Computed values

At the r2SCAN level, Hg6STe5 in C222 (remark: without LO-TO splitting) shows a highest-frequency Γ mode without LO–TO splitting of 223 cm^-1.
At the PBEsol level, cubic Pb2ScNbO6 in #225 shows a lowest optical-branch frequency at the BZ center (negative for an imaginary mode) of -157.1 cm^-1, a mean electronic dielectric constant ε∞ of 7.220, a static refractive index n(0) averaged over directions of 2.687 and an optical birefringence (extraordinary minus ordinary) of 0.000.
According to N12, orthorhombic ZnNi2V2O8 in #64 has a volume of 11 Å³/atom.
Experiment gives ScRbO2 (P63/mmc) a volume of 14.63 Å³/atom (diffraction). At the MS0 level, ScRbO2 in P63/mmc shows a volume of 17 Å³/atom.
At the OFR2 level, hexagonal CoB2 in #194 shows a calculated Eg of 0.0 eV.
As measured, CuBr (F-43m) at ambient pressure has a volume of 23.03 Å³/atom (diffraction). According to MS0, zincblende CuBr (at 1 GPa) has a volume of 22 Å³/atom.
According to HSE06, Ba2V3O9 in P21 (+0.75% uniaxial strain along [001]) has a calculated Eg of 2.9 eV.
At the r2SCAN-L level, Cu5Ge in R32 shows a volume of 12 Å³/atom.